First-principles data

[DFT-PBE] NaSb (P4/mmm): atomic volume = 26.4 A^3/atom; vs measured: NaSb (P21/c): volume = 29.80 Å³/atom (diffraction)
[DFT-PBEsol] Al3Ga5N8 (No. 8), under uniaxial strain of -0.75% in the [001] direction: electron effective mass m* = 0.23 m₀
[LAK] GeBi2Sb2Te7 (No. 156): electron effective mass m* = 0.08 m₀
[HSE06@PBE] LuRbSeTe (No. 25), with the lattice vectors of CsLuSeTe: calculated Eg^dir = 2.125 eV
[HSE06@PBE] In2Sn2O7 (Fd-3m), at 6 GPa: calculated Eg^dir = 2.192 eV
[DFT-PBE] SnZn2Li6Ir6Ge (No. 42): atomic volume = 14.2 A^3/atom
[AM05] MoSTe, two-dimensional structure, biaxially strained in plane by +2%: frequency of the lowest Γ-point optical mode (negative values denote imaginary frequencies) = 157.7 cm^-1
[rigid-ion Morse (force field)] ZrGe3O8 (C222): atomic volume = 11.2 A^3/atom
[DFT-PBE] Ga2InAs3 (No. 44), under uniaxial strain of +3% in the [001] direction: strain energy per atom = 4.638 meV/atom, σ_uniaxial (tensile > 0) = 1.987 GPa
[DFT-r2SCAN] Ti2Si3C5 (No. 156), at 20 GPa: calculated Eg = 1.34 eV
[DFT (LDA)] Tl2PdSi2 (No. 164): ρ = 9.040 g/cm3, mean distance to the closest neighbouring atom = 2.577 Å, unit-cell parameter a = 3.727 Å, lattice parameter c = 8.726 Å, ⟨dNN⟩ (Tl site, 7-fold coordination) = 2.943 Å
[HSE06@PBE] In4TeSe2S (No. 156): calculated Eg^dir = 0.747 eV
[DFT (LDA)] MoTaHfC3 (No. 15) (remark: doubtful: it includes the strain energy of another functional's geometry): E_form = -0.55 eV atom⁻¹
[DFT-r2SCAN] TiZrSr2O6 (No. 25): ρ = 5.125 g/cm3, mean distance to the closest neighbouring atom = 2.095 Å, unit-cell parameter a = 4.042 Å, cell parameter along the b axis = 8.000 Å, lattice parameter c = 4.111 Å, ⟨dNN⟩ (Zr site, 6-fold coordination) = 2.061 Å
[PET-MAD-S 1.6 (machine-learned potential)] α-titanium (No. 194), biaxially strained by +1.5% in the (0001) plane, cell otherwise fixed (remark: without LO-TO splitting): ω_max(Γ) = 183 cm^-1
[PBE+D3(BJ)] B1 strontium sulphide: atomic volume = 27.0 A^3/atom; vs measured: volume = 27.27 Å³/atom (diffraction)
[HSE06@PBE] GeSe2 (germanium diselenide) (No. 72): calculated Eg^dir = 1.936 eV; vs measured: GeSe2 (P21/c): band gap = 2.5 eV (crystalline)
[PBE0@PBE] CdZnSn2O6 (R3): calculated Eg = 3.38 eV
[DFT-PBEsol] GeSi3C3Sn (No. 5), biaxially strained by +1.5% in the (001) plane (remark: doubtful: the gap is so narrow that the bands may be inverted): direction-averaged hole mass mh (harmonic mean) = 0.463 m₀
[PET-OMat-S (machine-learned potential)] Zn8SSe4Te3 (P3m1): shear modulus (VRH average) = 23.29 GPa, VRH-averaged elastic modulus E = 60.55 GPa, stiffness matrix element C11 = 82.54 GPa, stiffness matrix element C12 = 37.75 GPa, stiffness matrix element C13 = 28.52 GPa, stiffness matrix element C33 = 100.1 GPa
[DFT-HSE06] PbCs2GeI6 (No. 123), at 1.5 GPa: calculated Eg = 1.17 eV
[DFT-r2SCAN] NbTiSr2O6 (No. 123): E_form = -3.33 eV atom⁻¹
[DFT (LDA)] AuIn2P3 (No. 156): density of states within about 0.2 eV of the Fermi energy = 0.497 states/eV per atom
[DFT-PBEsol] zinc-blende aluminum antimonide, +3% [001] uniaxial strain, lateral dimensions fixed: mean distance to the closest neighbouring atom = 2.692 Å, minimum distance from Sb to its nearest neighbors = 2.692 Å, first-shell Sb bond distance (max.) = 2.692 Å